Computed values

compound, symmetry, case, functional, remark, result, expt.
Hg4ZnS2Se3, "Imm2, no. 44", -, PET-OMat-S (machine-learned potential), -, cell volume per atom 27.6 Å³ per atom, -
PbGe2Si5, "Pmm2, no. 25", -, optB88-vdW, -, cell volume per atom 24.1 Å³ per atom, -
LiBa4B3N6, "Im-3m, no. 229", -, HSE06 hybrid DFT, -, theoretical band gap 3.25 eV, -
Hg3SSe2, "P3m1, no. 156", pressurized to 2 GPa, HISS, -, "theoretical direct gap E_g,dir 0.375 eV", -
LaSnSbO6, "P312, no. 149", -, PET-MAD-S 1.6 (machine-learned potential), -, bulk modulus B_0 133 GPa, -
BaNiZnCl6, "P312, no. 149", -, DFT (PBEsol), -, "C44 17.92 GPa; largest single-site spin moment (m_max) 1.457 μ_B; Poisson's ratio (Hill) 0.340; speed of sound (longitudinal, polycrystalline) 4.059 km/s; aggregate shear-wave velocity V_S 1.997 km/s; Debye temperature from elastic wave velocities 228.2 K", -
TiCrNiAl, "F-43m, no. 216", +2.4% uniaxial deformation along [001], AM05+SOC, -, net magnetic moment μ 0.45 μB per atom, -
In2Te5(I), -, -, BEEF-vdW, -, directionally averaged hole effective mass (harmonic mean) 1.018 m₀, -
CaAgIn, "I4/mmm, no. 139", -, DFT-LDA, -, theoretical band gap 0.00 eV, -
MgTe, R-3m, -0.5% biaxial strain in the (0001) plane, DFT-LDA, -, cell volume per atom 30.9 Å³ per atom, unstrained MgTe (P63mc): volume = 32.42 Å³/atom (diffraction)
ScAl4N5, "I-4m2, no. 119", -0.75% uniaxial deformation along [100], r2SCANh, -, theoretical band gap 3.77 eV, "Al0.8Sc0.2N (alloy, P63mc): band gap = 5.0 eV (film, absorption edge from spectroscopic ellipsometry)"
La2Al2Se3S, Cm, -, BEEF-vdW, -, "speed of sound (longitudinal, polycrystalline) 4.543 km/s; aggregate shear-wave velocity V_S 2.642 km/s; Debye temperature from elastic wave velocities 298.9 K", -
IrAu3, "Pm-3m, no. 221", in the IrPd3 lattice, r2SCAN meta-GGA, -, electron-phonon interaction constant lambda 0.263; electronic MFP λ_e (T = 300 K) 11.61 nm, -
ZrMo2C, "P6_3/mmc, no. 194", -, r2SCAN meta-GGA, -, density 8.145 g/cm³; average nearest-neighbor distance 2.358 Å; length of lattice vector a 3.087 Å; lattice parameter c 14.59 Å; mean Mo-site bond distance (CN = 3) 2.122 Å, -
HfZrSe2Te2, "P3m1, no. 156", -, r2SCAN+rVV10, -, ΔE_f -1.28 eV per atom, -
ZrAuPdAl, F-43m, -, r2SCAN+SOC, -, cell volume per atom 17.2 Å³ per atom, -
HfTiSn2C4, "P3m1, no. 156", ε_biax = -3% in the (11-20) plane, DFT (PBEsol), -, theoretical band gap 1.03 eV, -
LaYCd2, "Fm-3m, no. 225", -, DFT (PBEsol), -, N(E) within ~0.2 eV of E_F 1.377 states/eV per atom; Fermi velocity averaged over the Fermi surface 2.287 10⁵ m/s; isotropic shear modulus μ (Hill approximation) 19.79 GPa; modulus of elasticity (Hill average) 53.01 GPa; C11 66.95 GPa; C12 49.11 GPa, -
Hf2TiTaN, "P4/mmm, no. 123", -, DFT (PBEsol), -, ΔE_f -0.76 eV per atom, -
Ti3W2Zn, "Cmmm, no. 65", -, DFT-LDA, doubtful: it includes the strain energy of another functional's geometry, ΔE_f -0.07 eV per atom, -
Li2Ba2PAs, P-6m2, -, DFT (PBEsol), -, cell volume per atom 25.6 Å³ per atom, -
LaTeCl, "P6_3mc, no. 186", -, PBE0@PBE, -, theoretical band gap 4.11 eV, -
VRuPtAu, "Pmmm, no. 47", ε_biax = -3% in the (100) plane, SOGGA, -, cell volume per atom 13.9 Å³ per atom, -
zinc-blende GaAs, F-43m, +2.25% shear strain between [001] and [110], N12-SX, -, "theoretical direct gap E_g,dir 1.290 eV; energy difference ΔE with respect to the unstrained lattice 2.262 meV/atom; shear stress τ 1.391 GPa", "unstrained GaAs (zincblende, F-43m): band gap = 1.43 eV"